C15 TaV$_{2}$ | optB88-vdW | volume per atom 15.1 Å^3/atom [measured: volume 15.29 Å³/atom (diffraction)]